monoclinic iron niobium selenide FeNbSe4 [No. 10], at 3 GPa | rev-vdW-DF2 | mean atomic volume: 19 A^3/atom
tetragonal scandium aluminum oxide ScAlO3 [No. 140] | GGA-PBEsol | mean atomic volume: 9 A^3/atom; vs experiment: ScAlO3 (Pnma): volume 9.30 Å³/atom (diffraction)
rhombohedral Sb2SSeTe [No. 160], -1.5% biaxial strain in the (0001) plane | PBE+D3(BJ) | mean atomic volume: 26 A^3/atom
monoclinic In5AlNAs5 [No. 6] | MACE-MPA-0 (machine-learned potential) | mean atomic volume: 26 A^3/atom
monoclinic SiGe2Sb4 [No. 11] | PET-OMAD-S (machine-learned potential) | mean atomic volume: 32 A^3/atom
rhombohedral magnesium zinc sulfide Mg6ZnS7 [No. 166], -1.5% biaxial strain in the (0001) plane | GGA-PBE | mean atomic volume: 17 A^3/atom
CdMn2ZnSe4 [Pm], +1.5% biaxial strain in the (100) plane | GGA-PBE | mean atomic volume: 26 A^3/atom
RbOs2S6 [Fd-3m] | GGA-PBE | mean atomic volume: 25 A^3/atom
monoclinic PdPt3GeSi3 [No. 6] | vdW-DF2 | mean atomic volume: 18 A^3/atom
Ni3Si [Pm-3m], +2% biaxial strain in the (001) plane | GFN1-xTB (tight binding) | mean atomic volume: 13 A^3/atom
PbSi [I-4m2] | rSCAN | mean atomic volume: 24 A^3/atom
rhombohedral bismuth ruthenium iron oxide BiRuFe2O6 [No. 146], +1% biaxial strain in the (0001) plane | GGA-PBEsol (remark: doubtful) | mean atomic volume: 11 A^3/atom